Formula & Symmetry & measured & Theory & V/N [Å^3/atom] \\
\hline
cerussite (PbCO3) & Pnma & volume 13.50 Å³/atom (diffraction) & vdW-DF-cx & 13.3 \\